{"formula": "Li2Mg2S3", "sg": "R-3m", "case": "gap: HSE06, wavelength: 589, thickness: 500", "xc": "r2SCAN with independent particles and HSE06's gap, where absorption reaches 1 per μm", "remark": "by direct transitions alone, 0.27 eV above the indirect gap", "threshold energy hν for an absorption coefficient of 1 per micron [eV]": 4.81}
{"formula": "ZrMnAs", "sg": "No. 189", "xc": "r2SCAN meta-GGA", "largest site-resolved magnetic moment [Bohr magnetons]": 3.34, "magnetisation μ_0M [T]": 0.00, "Fermi-level spin polarization magnitude [%]": 0.0, "E(lowest non-FM order) − E(FM) [meV per magnetic atom]": -44}
{"formula": "In2Se2S", "sg": "R3m", "xc": "optB86b-vdW", "atomic volume [Å^3/atom]": 26.3}
{"formula": "CdBe2Br6", "sg": "No. 25", "xc": "r2SCAN+rVV10", "static dielectric constant": 6.5}
{"formula": "2H-WSeS", "sg": "P63mc", "xc": "rev-vdW-DF2", "atomic volume [Å^3/atom]": 19.2}
{"formula": "Hg2WO2(TeO3)2", "sg": "No. 15", "xc": "HSE06 hybrid DFT", "remark": "without LO-TO splitting", "highest Γ-point phonon frequency [1/cm]": 977}
{"formula": "VSb", "sg": "Cmcm", "xc": "r2SCAN+rVV10", "crystallographic density D_x [g/cm³]": 6.91, "energy above the convex hull of competing phases [meV/atom]": -10, "cohesive energy (E_coh) [eV per atom]": 4.14, "DOS(E_F) [per eV per atom]": 0.19}
{"formula": "B19 MoIr", "sg": "Pmma", "xc": "r2SCAN meta-GGA", "atomic volume [Å^3/atom]": 14.7, "observed": "volume 14.64 Å³/atom (diffraction)"}
{"formula": "LiMgBO3 (lithium magnesium borate)", "sg": "No. 15", "xc": "r2SCAN meta-GGA", "atomic volume [Å^3/atom]": 9.4}
{"formula": "Mg3Rh2Hg", "sg": "No. 123", "xc": "r2SCAN meta-GGA", "intrinsic resistivity at 300 K [μΩ cm]": 7.6}
{"formula": "Nb2PTe2", "sg": "No. 166", "case": "wavelength: 633, thickness: 10", "xc": "r2SCAN+rVV10", "chroma √(a*² + b*²)": 5, "flat-surface absorptance averaged over the solar spectrum [%]": 50, "light transmittance τ_v for a 10-nm-thick layer [%]": 21, "energy width of the hyperbolic regime [eV]": 0.44}
{"formula": "NaCu4S3", "sg": "No. 63", "xc": "DFT (PBE)", "majority-minus-minority spin polarisation of the current [%]": 0.0, "maximum-to-median ratio of the three principal plasma frequencies": 2.9}